First-principles data

Calculations on intermetallic NiCoIn (space group P6_3/mmc) with PBE yield a net magnetization of 0.33 μB per atom.
With PBE, we obtain for Sr3Ni6P2As4 (space group Immm) a net magnetization of 0.00 μB per atom.
With PW91, we obtain for intermetallic Pt3Fe (space group Pm-3m) (lattice fixed to that of Ni3Fe) a net magnetization of 0.79 μB per atom. In experiments on unstrained Pt3Fe (disordered fcc, Fm-3m), the saturation moment per atom is 1 μB (disordered by cold working, low temperature).
With PBEsol, we obtain for the cobalt copper aluminum oxide CoCuAl4O8 (space group F-43m) a net magnetization of 0.29 μB per atom.
With PBEsol, we obtain for the manganese gallium aluminum boride Mn4GaAlB4 (space group C2/m) a net magnetization of 0.18 μB per atom.
With PBEsol, we obtain for a sheet of CuF2 (on the lattice of AgF2) a net magnetization of 0.31 μB per atom.
Calculations on L12 Pd3Fe (+2.4% biaxial (001) strain at constant perpendicular cell length) with PBEsol yield a net magnetization of 1.08 μB per atom. When unstrained Pd3Fe (Pm-3m) is measured, the saturation moment per atom is 1.09 μB (experimental moment per formula unit).
Calculations on γ-elemental iron with PW91 (remark: not the ground state) yield a net magnetization of 0.00 μB per atom. When Fe (fcc, Fm-3m) is measured, the saturation moment per atom is 2.5 μB (film, metastable fcc, epitaxial, high-spin, lattice constant 3.65 A).
With r²SCAN, we obtain for Tl2V4O9 (space group C2/m) a net magnetization of 0.27 μB per atom.
Calculations on intermetallic Fe3Co2Ni (space group P4/mmm) with PBE yield a net magnetization of 2.09 μB per atom.
With PBE, we obtain for spinel V3O4 (lattice fixed to that of Fe3O4) a net magnetization of 0.29 μB per atom.
Calculations on intermetallic NbMn (space group Cmmm) (lattice fixed to that of WMn) with PBEsol yield a net magnetization of 0.23 μB per atom.
Calculations on the hafnium vanadium sulfide Hf3VS8 (space group P-3m1) (-1% (0001) biaxial strain) with LDA+U yield a net magnetization of 0.11 μB per atom.
With HSE06, we obtain for La2FeAlO6 (space group Fm-3m) a net magnetization of 0.50 μB per atom.
With LDA, we obtain for intermetallic YNi3 (space group Pm-3m) a net magnetization of 0.00 μB per atom. Experimentally, YNi3 (R-3m) has a saturation moment per atom of 0.03 μB (magnetic measurement).
Calculations on Ni2TlF6 (space group P42/mnm) with r²SCAN yield a net magnetization of 0.00 μB per atom.